MACE-MPA-0 (machine-learned potential) gives HgZnSSe (P3m1) (under biaxial strain of -1.2% in the (10-10) plane) a mean atomic volume of 25.0 Å³ per atom.
GFN1-xTB (tight binding) predicts that ordered Sn0.75Si0.25 (R3m) has a mean atomic volume of 30.7 Å³ per atom.
PET-MAD-S 1.6 (machine-learned potential) gives Mg5AgAuZn5 (Pm) a mean atomic volume of 17.9 Å³ per atom.
PET-MAD-S 1.6 (machine-learned potential) gives Ti5C2N3 (I4/mmm) a mean atomic volume of 9.8 Å³ per atom.
DFT (LDA) predicts that Ca3CS (Pm-3m) has a mean atomic volume of 21.8 Å³ per atom.
PBE+D3(BJ) gives rock-salt KBr (at a pressure of 2 GPa) a mean atomic volume of 32.0 Å³ per atom. When KBr (Fm-3m) at ambient pressure is measured, the volume is 35.94 Å³/atom (diffraction).
PBE+U predicts that Co2ZnNb2O8 (C2/c) has a mean atomic volume of 12.9 Å³ per atom.
GFN1-xTB (tight binding) gives ordered Ga0.75Al0.25N (P-43m) a mean atomic volume of 12.8 Å³ per atom.